Computed values

Task: estimate the r²SCAN result for CsCdBSe<sub>3</sub> [Aem2, orthorhombic].
Answer: average volume per atom 31.9 Å^3/atom

Task: estimate the r2SCAN+U result for NaMn4O8 [P41].
Answer: average volume per atom 10.8 Å^3/atom

Q: What does r2SCAN+rVV10 give for HgC<sub>2</sub>F<sub>6</sub> [R-3m, rhombohedral]?
A: The average volume per atom is 13.9 Å^3/atom.

Task: estimate the r2SCAN+rVV10 result for Na(HF)<sub>2</sub>F·H<sub>2</sub>O [P-1, triclinic].
Answer: average volume per atom 9.1 Å^3/atom

Task: estimate the r2SCAN+rVV10 result for TaMoS [P4/nmm, tetragonal].
Answer: average volume per atom 16.5 Å^3/atom

Q: What does r2SCAN+rVV10 give for Ni(NH<sub>3</sub>)<sub>2</sub>Br<sub>2</sub> [Imm2, orthorhombic]?
A: The average volume per atom is 11.2 Å^3/atom.

Q: What does r²SCAN give for MoAl<sub>5</sub>B<sub>2</sub>C<sub>2</sub> [P-6m2, hexagonal] (no spin)?
A: The average volume per atom is 12.2 Å^3/atom.

Task: estimate the r2SCAN+rVV10 result for Th<sub>6</sub>O<sub>3</sub>N<sub>3</sub>Te<sub>8</sub> [P-4m2, tetragonal] (no spin).
Answer: average volume per atom 24.1 Å^3/atom

Task: estimate the r²SCAN result for Rb<sub>2</sub>Cu<sub>3</sub>AlF<sub>12</sub> [C2, monoclinic].
Answer: average volume per atom 14.1 Å^3/atom

Q: What does r²SCAN give for CaV2O6 [C2/m] (no spin)?
A: The average volume per atom is 12.3 Å^3/atom.

Q: What does r2SCANh give for RbNaMg<sub>2</sub>H<sub>6</sub> [P4/mmm, tetragonal]?
A: The average volume per atom is 12.5 Å^3/atom.

Task: estimate the PBE result for U<sub>3</sub>TiSb<sub>5</sub> [P6<sub>3</sub>/mcm, hexagonal].
Answer: average volume per atom 24.7 Å^3/atom

Task: estimate the r²SCAN result for Sc<sub>2</sub>ZrOs<sub>2</sub>Cd [P4/mmm, tetragonal].
Answer: average volume per atom 18.6 Å^3/atom

As measured, MgCuAs (P4/nmm) has a volume of 16.31 Å³/atom (diffraction).
Q: What does HSE06 give for MgCuAs [P4/nmm]?
A: The average volume per atom is 16.6 Å^3/atom.

Q: What does r2SCAN+U give for CaCeMoO<sub>6</sub> [P-1, triclinic] (no spin)?
A: The average volume per atom is 13.0 Å^3/atom.

Q: What does r²SCAN give for Sc6RuRhAl [Immm]?
A: The average volume per atom is 20.7 Å^3/atom.

Task: estimate the r²SCAN result for ZrCrB<sub>8</sub> [Pmmm, orthorhombic].
Answer: average volume per atom 9.4 Å^3/atom

Q: What does r2SCAN+rVV10 give for K<sub>3</sub>CrTe<sub>2</sub> [Ibam, orthorhombic]?
A: The average volume per atom is 35.4 Å^3/atom.

Task: estimate the r²SCAN result for Na<sub>2</sub>LiSn [Fm-3m, cubic].
Answer: average volume per atom 25.5 Å^3/atom

Task: estimate the r²SCAN result for ZrFe<sub>4</sub>Ru [F-43m, cubic].
Answer: average volume per atom 13.8 Å^3/atom

Q: What does r²SCAN give for Sc<sub>2</sub>Rh<sub>7</sub>Zn<sub>7</sub> [R-3m, rhombohedral]?
A: The average volume per atom is 14.1 Å^3/atom.

Q: What does r²SCAN give for LiCaRh<sub>2</sub>In<sub>2</sub> [P2<sub>1</sub>/m, monoclinic]?
A: The average volume per atom is 20.1 Å^3/atom.

Task: estimate the PBE result for Rb2AuP [Cmcm].
Answer: average volume per atom 32.7 Å^3/atom

Q: What does r2SCAN+rVV10 give for Ba<sub>2</sub>Mn<sub>2</sub>SbAs<sub>3</sub> [Imm2, orthorhombic]?
A: The average volume per atom is 26.4 Å^3/atom.

Task: estimate the r2SCAN+rVV10 result for Cs<sub>3</sub>Ni<sub>2</sub>I<sub>7</sub> [I4/mmm, tetragonal].
Answer: average volume per atom 38.4 Å^3/atom

Q: What does r2SCAN+D4 give for AsHBr<sub>2</sub> [P2<sub>1</sub>, monoclinic]?
A: The average volume per atom is 24.6 Å^3/atom.

Task: estimate the r2SCAN+rVV10 result for LaThI [P6<sub>3</sub>mc, hexagonal].
Answer: average volume per atom 34.9 Å^3/atom

Experiment gives Mn2O3 (Ia-3) a volume of 10.45 Å³/atom (diffraction).
Task: estimate the r2SCAN+U result for Mn<sub>2</sub>O<sub>3</sub> (manganic oxide) [Immm, orthorhombic].
Answer: average volume per atom 10.6 Å^3/atom

Task: estimate the r²SCAN result for KCr<sub>2</sub>SbO<sub>6</sub> [P6<sub>3</sub>22, hexagonal].
Answer: average volume per atom 14.4 Å^3/atom

Q: What does optB86b-vdW give for BPN<sub>2</sub>F<sub>2</sub> [P-42<sub>1</sub>m, tetragonal]?
A: The average volume per atom is 9.6 Å^3/atom.

Q: What does r²SCAN give for Nb2Ni2Be15 [R-3m]?
A: The average volume per atom is 9.1 Å^3/atom.

Task: estimate the r2SCAN+rVV10 result for CoCr<sub>2</sub>Se<sub>4</sub> [C2/m, monoclinic].
Answer: average volume per atom 18.6 Å^3/atom